First-principles data

| Compound | Symmetry | measured | Theory | Calculated band gap [eV] |
|---|---|---|---|---|
| In2SbP | I-42d | - | HSE06 hybrid DFT | 0.70 |
| Al3Sr3Ge2SbO14 | P321 | - | r2SCAN meta-GGA | 4.36 |
| TiMgN2 | R-3m | - | GW (G0W0 from r2SCAN) | 1.33 |
| Cd4CaO5 | P-6m2 | - | r2SCAN meta-GGA | 0.39 |
| Mg2BiAg3O6 | R-3c | - | HSE06 hybrid DFT | 1.53 |
| GaCaP | Cmcm | - | HSE06 hybrid DFT | 0.00 |
| beta-tellurium trioxide | - | band gap 3.25 eV (VF3-type rhombohedral (phase I, beta-TeO3), powder) | HSE06 hybrid DFT | 3.08 |
| InNaSe2 | R-3m | - | HSE06 hybrid DFT | 1.83 |